## AsN₆Sb in R3, +0.5% strain applied along the [112̄0] axis
GGA-PBEsol results
cell volume per atom: 12 A^3/atom

## ordered TaSi₁.₅Ge₀.₅C₂ in I4̄m2, -1.5% biaxial strain parallel to (110)
MS-PBEl results
density of states N(E) averaged over approximately E_F ± 0.2 eV: 0.516 states/eV per atom
E_strained − E_unstrained: 4.494 meV per atom
mean in-plane stress (negative in compression): -3.388 GPa

## AsNa₂O₈PSr₂ in Amm2
GGA-PBEsol results
remark: without LO-TO splitting
ω_max(Γ): 1047 cm⁻¹

## V2Rh in Fd-3m
GGA-PBEsol results
enthalpy of formation: -0.2 eV/atom

## RbTe in Pbam
r²SCAN+D3(BJ) results
lowest ω_opt(Γ) (< 0 if imaginary): 26.17 cm⁻¹

## ordered In₀.₂Ga₀.₈Sb₀.₄P₀.₆ in Cm
r²SCAN results
calculated VBM–CBM gap: 0.7 eV

## Mg₂O₆SnTi in R3
GGA-PBEsol results
orientationally averaged electronic relative permittivity ε_r,∞: 4.432
static refractive index n(0) averaged over directions: 2.105
optical anisotropy Δn (n_e − n_o): -0.214

## Se₈Sn₃Zr in R3̄m
rev-vdW-DF2 results
density of states N(E) averaged over approximately E_F ± 0.4 eV: 0.369 states/eV per atom

## cubic barium titanate in Pm3̄m
PET-MAD-S 1.6 (machine-learned potential) results
highest zone-center phonon frequency of the computed cell: 732.4 cm⁻¹

## BaP₂Ti in R3̄m
PET-OMat-S (machine-learned potential) results
enthalpy of formation: -0.9 eV/atom

## ordered Ga₀.₅Al₀.₅P in P4̄m2, -2.4% biaxial strain parallel to (110)
GGA-PBEsol results
cell volume per atom: 20 A^3/atom

## CoMg₃Mn₆O₁₆ in P3m1
r²SCAN results
remark: not the ground state; doubtful
m_e*: 2.09 m₀

## SeTe₂ in R3m
r²SCAN+D3(BJ) results
remark: without LO-TO splitting
ω_max(Γ): 204 cm⁻¹

## LaPtAsO6 in P312
LDA results
remark: without LO-TO splitting
ω_max(Γ): 717 cm⁻¹

## CdCu₂GeSe₃Te in Cm
LDA results
remark: doubtful: it includes the strain energy of another functional's geometry
enthalpy of formation: -0.2 eV/atom

## AlH₆Mn in R3̄
HSE03 results
remark: doubtful: it relaxed to a cell whose proportions differ from the given one's by over 8%
density of states N(E) averaged over approximately E_F ± 0.2 eV: 0.070 states/eV per atom
degree of spin polarisation around E_F: 100 %
largest local magnetic moment (spin contribution): 3.460 μB

## ordered ZnGePSb₀.₅As₀.₅ in P1, (001)-plane biaxial strain: +2.4%, cell clamped out of plane
MACE-MPA-0+D3(BJ) (machine-learned potential) results
remark: without LO-TO splitting
ω_max(Γ): 323 cm⁻¹

## F₂LuO₆ScSe₂ in Pm
HSE results
calculated minimum vertical band gap: 5.411 eV

## zinc blende aluminum nitride
TASK results
calculated minimum vertical band gap: 5.801 eV
expt.: AlN (F-43m): smallest direct gap = 5.93 eV (film, spectroscopic ellipsometry)

## Ag3As11 in Cm, -1% biaxial strain in the (001) plane
HSE results
calculated minimum vertical band gap: 1.144 eV
E_strained − E_unstrained: 1.103 meV per atom

## HfNb₂O₇ in Pa3̄
GGA-PBEsol results
elastic constant C44: 23.56 GPa
isotropic Poisson ratio (VRH): 0.285
v_L (polycrystal): 4.765 km s⁻¹
polycrystalline transverse sound velocity: 2.612 km s⁻¹
θ_D from elastic constants: 322.4 K

## Fr₂H₃Rb in I4/mmm, -3% biaxial strain parallel to (100)
GGA-PBEsol results
static dielectric constant: 11

## Lu₂S₂Te in Immm
r²SCAN results
calculated minimum vertical band gap: 2.424 eV

## ceria (CeO₂), (001)-plane biaxial strain: +2%, cell clamped out of plane
HSE results
calculated minimum vertical band gap: 3.434 eV
expt.: unstrained CeO2 (cubic fluorite, Fm-3m): smallest direct gap = 3.27 eV (powder, UV-vis absorption)

## ordered Ga₀.₈Al₀.₂Sb₀.₈As₀.₂ in Imm2
PET-OMat-S (machine-learned potential) results
shear modulus (VRH average): 30.13 GPa
isotropic Young's modulus in the Voigt–Reuss–Hill (VRH) scheme: 74.54 GPa
isotropic Poisson ratio (VRH): 0.237
Vickers hardness H_V from an empirical formula: 4.549 GPa
v_L (polycrystal): 4.179 km s⁻¹
polycrystalline transverse sound velocity: 2.453 km s⁻¹

## Ba₂LaO₆Ta in C2/m
LDA results
cell volume per atom: 15 A^3/atom

## AlCo₂Cu in I4/mmm
HSE results
remark: doubtful: the cell isn't fully relaxed
lowest ω_opt(Γ) (< 0 if imaginary): -937.4 cm⁻¹

## AsPTa in P4/nmm
PET-OMat-S (machine-learned potential) results
K_0: 137 GPa

## B₃V₂ in Cmcm, -2% biaxial strain parallel to (001)
GGA-PBEsol results
cell volume per atom: 8 A^3/atom
expt.: unstrained B3V2 (Cmcm): volume = 8.41 Å³/atom (diffraction)

## Si in Ia-3, +1% biaxial strain in the (111) plane
GFN1-xTB (tight binding) results
E_strained − E_unstrained: 1.591 meV per atom
mean in-plane stress (negative in compression): 1.238 GPa

## LaSb₂Se₂Y₃ in Pm, -1.5% biaxial strain parallel to (100)
vdW-DF2 results
cell volume per atom: 30 A^3/atom

## BNaO₄V in I4̄
HISS results
shear modulus (VRH average): 37.41 GPa
isotropic Young's modulus in the Voigt–Reuss–Hill (VRH) scheme: 97.04 GPa
elastic constant C11: 135.8 GPa
elastic constant C12: 44.08 GPa
elastic constant C13: 54.75 GPa
elastic constant C33: 139.4 GPa